Calculated properties

Q: What does r²SCAN give for intermetallic AgZn2GaAl (P2_1/m, monoclinic)?
A: The volume is 16.9 Å³ per atom.

Task: estimate the r²SCAN result for L21 DyAg2In.
Answer: volume 20.8 Å³ per atom
Experimentally, it has a volume of 20.27 Å³/atom (diffraction).

Task: estimate the r²SCAN result for copper nickel titanium sulfide (Cu2NiTi3S8) (R-3m, rhombohedral).
Answer: volume 17.5 Å³ per atom

Task: estimate the r²SCAN result for intermetallic Y4Zn3Ga (R-3m, rhombohedral).
Answer: volume 22.7 Å³ per atom

Q: What does r2SCAN+U give for barium iron molybdenum oxide (Ba3Fe2MoO9) (P-3m1, trigonal)?
A: The volume is 13.2 Å³ per atom.

Task: estimate the r2SCAN+rVV10 result for C8H8Ag2CoN6O11 (P-1).
Answer: volume 10.0 Å³ per atom

Q: What does r²SCAN give for TiCuSiP (P4/nmm, tetragonal)?
A: The volume is 13.6 Å³ per atom.

Task: estimate the r²SCAN result for cobalt nickel silicide (CoNi7Si8) (P-1, triclinic).
Answer: volume 11.8 Å³ per atom

Q: What does r²SCAN give for intermetallic Cu7Ag (P4/mmm, tetragonal)?
A: The volume is 12.2 Å³ per atom.

Q: What does r²SCAN give for intermetallic MgFePdPt (F-43m, cubic)?
A: The volume is 14.7 Å³ per atom.

Q: What does r²SCAN give for Cr2Fe (P-1)?
A: The volume is 12.9 Å³ per atom.

Q: What does r2SCAN+rVV10 give for C8H4O4Zn (P21/c)?
A: The volume is 10.3 Å³ per atom.

Q: What does r²SCAN give for intermetallic Yb2Co3Ga9 (Cmcm, orthorhombic)?
A: The volume is 15.3 Å³ per atom.

Q: What does r2SCAN+rVV10 give for sodium americium bromide (Na3AmBr6) (R3, rhombohedral)?
A: The volume is 30.7 Å³ per atom.

Task: estimate the r²SCAN result for intermetallic Zr4Rh3Pd (Pm, monoclinic).
Answer: volume 18.3 Å³ per atom

Task: estimate the r²SCAN result for PbCeCuS4 (P21/m).
Answer: volume 21.6 Å³ per atom

Task: estimate the r2SCAN+rVV10 result for cesium bismuth cadmium chloride (CsBiCdCl6) (P312, trigonal).
Answer: volume 35.1 Å³ per atom

Task: estimate the r²SCAN result for intermetallic La6RhZn5 (Immm, orthorhombic).
Answer: volume 25.8 Å³ per atom

Task: estimate the r²SCAN result for sodium platinum hydride (Na2PtH6) (Fm-3m, cubic).
Answer: volume 10.7 Å³ per atom

Q: What does r2SCAN+rVV10 give for TlMgAuSe2 (P2/c)?
A: The volume is 26.5 Å³ per atom.

Task: estimate the r²SCAN result for SrLaPdAu (Amm2).
Answer: volume 27.3 Å³ per atom

Q: What does r2SCAN+rVV10 give for Ba5SnTe6 (C2/m)?
A: The volume is 41.4 Å³ per atom.

Q: What does r²SCAN give for intermetallic CaPd6Bi (P4/mmm, tetragonal)?
A: The volume is 17.1 Å³ per atom.

Task: estimate the r²SCAN result for Na2Cu(SeO4)2 (P-1, triclinic).
Answer: volume 14.3 Å³ per atom

Q: What does r²SCAN give for intermetallic La2Mg3Zn2 (C2/m, monoclinic)?
A: The volume is 25.4 Å³ per atom.

Q: What does r2SCAN+U give for KCu7CdO2(SeO3)2Cl9 (P6_3/mmc, hexagonal)?
A: The volume is 18.6 Å³ per atom.
In the lab, it shows a volume of 18.51 Å³/atom (diffraction).

Q: What does r²SCAN give for intermetallic Mg3Pd2In9 (Immm, orthorhombic)?
A: The volume is 22.8 Å³ per atom.

Task: estimate the r2SCAN+rVV10 result for ordered BiSb0.5As1.5 (Pmmn, orthorhombic).
Answer: volume 26.0 Å³ per atom

Q: What does r²SCAN give for Ca4Zn3Si (Pmm2)?
A: The volume is 25.8 Å³ per atom.

Task: estimate the r2SCAN+rVV10 result for ruthenium molybdenum telluride (RuMo2Te4) (P1, triclinic).
Answer: volume 25.2 Å³ per atom

Task: estimate the r2SCAN+rVV10 result for manganese hafnium telluride (Mn2HfTe4) (C2/m, monoclinic).
Answer: volume 26.9 Å³ per atom

Task: estimate the r2SCAN+rVV10 result for palladium tin arsenide (PdSn4As2) (C2/m, monoclinic).
Answer: volume 25.1 Å³ per atom